First-principles data

At the GGA-PBEsol level, orthorhombic AuSn2Sb2 (gold tin antimonide) [Aea2] (biaxial ε_∥ = +1%, (001) plane) (remark: doubtful) shows a density of states within about 0.2 eV of the Fermi level of 0.484 states/eV per atom and an energy relative to the unstrained cell of 1.072 meV/atom.

At the GGA-PBE level, orthorhombic FeNiB2 (iron nickel boride) [Imma] (biaxial ε_∥ = +4.5%, (001) plane) shows a density of states within about 0.2 eV of the Fermi level of 0.455 states/eV per atom, a spin polarisation near the Fermi level of -54.48 % and a largest spin moment on one atom of 0.959 μB.

At the GGA-PBE level, CsCl-type CoSi (under 1.5 GPa) shows a density of states within about 0.2 eV of the Fermi level of 0.816 states/eV per atom, a mean Fermi velocity of 2.621 10⁵ m/s, a spin polarisation near the Fermi level of -58.36 % and a largest spin moment on one atom of 0.627 μB.

According to r2SCAN meta-GGA, monoclinic RuPtInSb (ruthenium platinum indium antimonide) [Cm] (biaxial ε_∥ = -1.2%, (001) plane) has a density of states within about 0.2 eV of the Fermi level of 0.407 states/eV per atom, an energy relative to the unstrained cell of 4.505 meV/atom and a mean in-plane stress, positive in tension of -3.161 GPa.

At the GGA-PBEsol level, tetragonal perovskite SrRuO3 [I4/mcm] (biaxial ε_∥ = +1.5%, (110) plane) shows a density of states within about 0.2 eV of the Fermi level of 0.526 states/eV per atom, a spin polarisation near the Fermi level of -18.80 %, a largest spin moment on one atom of 1.154 μB, an energy relative to the unstrained cell of 5.577 meV/atom and a mean in-plane stress, positive in tension of 5.167 GPa. When unstrained SrRuO3 (Pnma) is measured, the ordered moment is 1.4 μB (for Ru, neutron powder diffraction).

At the r²SCAN+rVV10 level, Ni3Sn2Bi2 [Cm] (+1% uniaxial strain along [100]) shows a density of states within about 0.2 eV of the Fermi level of 0.410 states/eV per atom.

According to r2SCAN meta-GGA, Mo [Im-3m] (at 1.5 GPa) has a density of states within about 0.2 eV of the Fermi level of 0.562 states/eV per atom, a mean Fermi velocity of 8.434 10⁵ m/s and a melting point of 2823 K. In the lab, Mo (Im-3m) at ambient pressure shows a melting point of 2890 K (marked uncertain).

According to optB88-vdW, rhombohedral MnCo3PbGe3 (manganese cobalt lead germanide) [R3] has a density of states within about 0.2 eV of the Fermi level of 0.695 states/eV per atom, a spin polarisation near the Fermi level of -54.54 % and a largest spin moment on one atom of 2.093 μB.

According to r2SCAN meta-GGA, Zn6PAs3 [R-3m] (remark: doubtful) has a density of states within about 0.2 eV of the Fermi level of 0.120 states/eV per atom.

At the GGA-PBEsol level, tetragonal intermetallic TaRuCo2 [P4/mmm] (sheared by +5.4% between the [110] and [001] axes) shows a density of states within about 0.2 eV of the Fermi level of 1.085 states/eV per atom and a mean Fermi velocity of 3.092 10⁵ m/s.

According to GGA-PBEsol, monoclinic ordered Ta0.75Nb0.25C [C2/m] (uniaxial [010] strain of +1.6%) has a density of states within about 0.2 eV of the Fermi level of 0.337 states/eV per atom, an energy relative to the unstrained cell of 4.172 meV/atom and a uniaxial stress, positive in tension of 8.043 GPa.

According to GGA-PBE, rhombohedral intermetallic FeNi [R-3m] has a density of states within about 0.2 eV of the Fermi level of 0.901 states/eV per atom, a mean Fermi velocity of 3.508 10⁵ m/s, a spin polarisation near the Fermi level of -45.38 % and a largest spin moment on one atom of 2.423 μB. In the lab, Fe0.5Ni0.5 (alloy, Fm-3m) shows an ordered moment of 2.54 μB (single crystal, for Fe, 300 K, disordered, neutron scattering).

According to DFT-LDA, tetragonal NbWO5 (niobium tungsten oxide) [I4mm] (same cell size and shape as TiWO5) has a density of states within about 0.2 eV of the Fermi level of 0.252 states/eV per atom.

At the revPBE level, tetragonal Ba2MnCrO6 (barium manganese chromium oxide) [P4/mmm] shows a density of states within about 0.2 eV of the Fermi level of 0.452 states/eV per atom, a spin polarisation near the Fermi level of 99.94 % and a largest spin moment on one atom of 2.972 μB.

According to GGA-PBEsol, tetragonal BaCoFeAs2 (barium cobalt iron arsenide) [I-4m2] has a density of states within about 0.2 eV of the Fermi level of 0.555 states/eV per atom.

According to GGA-PBEsol, FeB-type MnB [Pnma] (under 1.5 GPa) has a density of states within about 0.2 eV of the Fermi level of 0.577 states/eV per atom, a spin polarisation near the Fermi level of 33.05 % and a largest spin moment on one atom of 1.727 μB.

At the RPBE level, rocksalt ZrN shows a density of states within about 0.2 eV of the Fermi level of 0.348 states/eV per atom, a mean Fermi velocity of 9.837 10⁵ m/s, a shear modulus (Hill average) of 142.2 GPa, a Young's modulus (Hill average) of 355.9 GPa, an elastic constant C11 of 501.5 GPa and an elastic constant C12 of 107.0 GPa. When it is measured, the shear modulus is 160 GPa, the Young's modulus is 510 GPa (fcc), the C11 is 471 GPa (295 K, neutron scattering) and the C12 is 88 GPa (rock salt).

According to r2SCAN meta-GGA, Sc3In2Ga3 [P-6m2] has a density of states within about 0.2 eV of the Fermi level of 0.683 states/eV per atom.

According to PW91, cubic FeCo2Si (iron cobalt silicide) [Fm-3m] (+1% (001) biaxial strain, out-of-plane dimension fixed) (remark: doubtful) has a density of states within about 0.2 eV of the Fermi level of 0.954 states/eV per atom and a spin polarisation near the Fermi level of -59.60 %.

According to r2SCAN meta-GGA, hexagonal TiMoN2 (titanium molybdenum nitride) [P63/mmc] (biaxial ε_∥ = -3%, (0001) plane) has a density of states within about 0.2 eV of the Fermi level of 0.558 states/eV per atom, an energy relative to the unstrained cell of 40.67 meV/atom and a mean in-plane stress, positive in tension of -23.44 GPa.

At the DFT-LDA level, tetragonal ordered Ge0.75Sn0.25 [P-4m2] (uniaxial [110] strain of +1.2%) shows a density of states within about 0.2 eV of the Fermi level of 0.038 states/eV per atom, an energy relative to the unstrained cell of 0.913 meV/atom and a uniaxial stress, positive in tension of 0.990 GPa.

At the GGA-PBEsol level, orthorhombic Ba2FeVO6 (barium iron vanadium oxide) [Pmm2] shows a density of states within about 0.2 eV of the Fermi level of 0.281 states/eV per atom, a spin polarisation near the Fermi level of -38.29 % and a largest spin moment on one atom of 3.197 μB.

At the LAK level, TiTa2C3 [P-3m1] shows a density of states within about 0.2 eV of the Fermi level of 0.286 states/eV per atom.

At the GGA-PBEsol level, rhombohedral Hf4TaC5 (hafnium tantalum carbide) [R-3m] (biaxial ε_∥ = +1%, (10-10) plane) shows a density of states within about 0.2 eV of the Fermi level of 0.212 states/eV per atom, an energy relative to the unstrained cell of 4.381 meV/atom and a mean in-plane stress, positive in tension of 5.869 GPa.